Calculated properties

L12 Pt3Ga (Pm-3m) by PBEsol -> ΔH<sub>f</sub> -0.5 eV/atom [lab value: formation enthalpy = -165 kJ/mol (powder, direct synthesis calorimetry at 1373 K)]
Hf<sub>2</sub>ZrVN<sub>4</sub> (Pmm2) by PBEsol (remark: doubtful: it includes the strain energy of another functional's geometry) -> ΔH<sub>f</sub> -1.7 eV/atom
Fe3Co2Ni (P-3m1) by SevenNet-0 (machine-learned potential) -> lowest zone-center optical phonon frequency (negative if imaginary) 90.86 1/cm
GeSiO4 (I-4) by revTPSS (remark: doubtful) -> hole effective mass m<sub>h</sub>* harmonically averaged over directions 5.843 m_0
GeHf5N8 (I-4) by PET-OMat-S (machine-learned potential) -> lowest zone-center optical phonon frequency (negative if imaginary) 69.47 1/cm
ordered KCl<sub>0.8</sub>I<sub>0.2</sub> (R-3m), at 2 GPa by PBEsol (remark: without LO-TO splitting) -> highest Γ-point phonon frequency 211 1/cm
ordered ZnSe<sub>0.4</sub>Te<sub>0.6</sub> (I-4m2) by PBEsol -> ΔH<sub>f</sub> -0.5 eV/atom
Hf<sub>3</sub>S<sub>4</sub>Se<sub>2</sub> (Cm) by PBE+D3(BJ) (remark: doubtful) -> electron band mass 0.51 m_0
ordered Sn<sub>0.25</sub>Si<sub>0.25</sub>Ge<sub>0.5</sub>O<sub>2</sub> (P-1), -0.5% biaxial strain in the (001) plane by SevenNet-0 (machine-learned potential) -> volume 10 Å³ per atom
MgZn<sub>2</sub>O<sub>3</sub> (P-3m1), at 3 GPa by PBE+D4 -> volume 10 Å³ per atom
Ba<sub>2</sub>IrO<sub>4</sub> (I4/mmm), +1.5% uniaxial strain along [100] by MACE-MPA-0 (machine-learned potential) -> volume 16 Å³ per atom
PtCo<sub>3</sub>CuAl<sub>3</sub> (P4mm) by PET-OMat-S (machine-learned potential) -> single-crystal elastic constant C44 124.2 GPa, Voigt-Reuss-Hill Poisson ratio ν<sub>VRH</sub> 0.305, polycrystalline longitudinal elastic wave velocity v<sub>l</sub> 5.643 km s⁻¹, polycrystalline shear wave velocity 2.990 km s⁻¹, Debye temperature from elastic constants 432.2 K
YScAlN<sub>3</sub> (P3m1) by r2SCAN -> electron band mass 0.31 m_0
NiRu (R-3m) by r2SCAN (remark: doubtful: it includes the strain energy of another functional's geometry) -> ΔH<sub>f</sub> 0.2 eV/atom
Ni<sub>2</sub>In<sub>3</sub> (P-3m1), -2% biaxial strain in the (0001) plane by r2SCAN+rVV10 -> electronic density of states near the Fermi level (within about 0.2 eV) 0.312 states/eV per atom
ordered GaSe<sub>0.5</sub>S<sub>0.5</sub> (P6<sub>3</sub>mc), -2% uniaxial strain along [1-100] by PBE+D3 -> calculated energy gap 1.2 eV
Zn<sub>2</sub>ScAl<sub>3</sub>O<sub>8</sub> (R-3m) by BLYP -> electron band mass 0.38 m_0
TbLaTe<sub>6</sub>, free-standing 2D crystal by PBEsol -> magnetic moment per atom 0.8 μB per atom
ordered InAl<sub>0.5</sub>Ga<sub>0.5</sub>O<sub>3</sub> (Cm), +0.75% biaxial strain in the (001) plane by MACE-MPA-0 (machine-learned potential) -> strain energy 1.141 meV/atom, average in-plane normal stress (+ tensile, − compressive) 1.923 GPa
MoNi (P4/mmm), -0.8% biaxial strain in the (001) plane by PBEsol (remark: without LO-TO splitting) -> highest Γ-point phonon frequency 254 1/cm
ordered Mg<sub>0.5</sub>Zn<sub>0.5</sub>In<sub>2</sub>N<sub>2</sub>F<sub>2</sub> (F-43m), on the lattice of MgZnSc4N4F4 by PBE -> average nearest-neighbor distance 2.010 Å, ⟨d⟩ from the In site to its 3 NNs 2.170 Å
Ag8Cu7Al (P3m1) by PBE -> volume 15 Å³ per atom
W<sub>3</sub>VS<sub>7</sub>Se (P3m1) by r2SCAN -> magnetic moment per atom 0.1 μB per atom
ordered Hf<sub>0.5</sub>Ti<sub>0.5</sub>SSe, free-standing 2D crystal, +1% uniaxial strain along a shortest lattice vector by HSE06 -> conduction band minimum below the vacuum level 5.1 eV
Zn2SSe (P-4m2), +1.5% biaxial strain in the (110) plane, other dimensions held by PBE -> average nearest-neighbor distance 2.425 Å, shortest bond length from Se to its first coordination sphere 2.488 Å, longest Se–X distance (X = first-shell neighbor) 2.488 Å
HfTeO<sub>4</sub> (Cmmm) by PBE -> Debye temperature from elastic constants 436.1 K, hole effective mass m<sub>h</sub>* harmonically averaged over directions 2.751 m_0
ordered Sc<sub>0.5</sub>Al<sub>0.5</sub>YN<sub>2</sub> (P-42m) by PBE -> calculated direct band gap 0.922 eV
ordered NaCl<sub>0.8</sub>Br<sub>0.2</sub> (R-3m), -0.75% biaxial strain in the (0001) plane by PBEsol0 -> calculated direct band gap 6.122 eV
In<sub>6</sub>WO<sub>12</sub> (R-3), +2% uniaxial strain along [11-20] by r2SCAN -> strain energy 2.270 meV/atom, uniaxial stress (tension positive) 3.077 GPa
BeZnSe<sub>2</sub> (P3m1) by PBEsol -> static relative permittivity 9
Nb2Si3C5 (R3m), +2% uniaxial strain along [0001], other dimensions held by PBEsol -> average nearest-neighbor distance 1.951 Å, shortest bond length from C to its first coordination sphere 1.900 Å, longest C–X distance (X = first-shell neighbor) 2.188 Å
CoCuAl<sub>2</sub> (P4/mmm), at 10 GPa by PBEsol -> volume 11 Å³ per atom